Crystal & Space group & measured & Functional & Volume [Å³ per atom] \\
\hline
MgNa2SiO4 & Pc & volume 12.65 Å³/atom (diffraction) & DFT-r2SCAN & 12.6 \\
PtNa2I6 & P-31m & - & r2SCAN+rVV10 & 37.5 \\
InAgNa2F6 & R3 & - & DFT-HSE06 & 14.6 \\
PdCs2I4 & P4/mmm & - & r2SCAN+rVV10 & 49.0 \\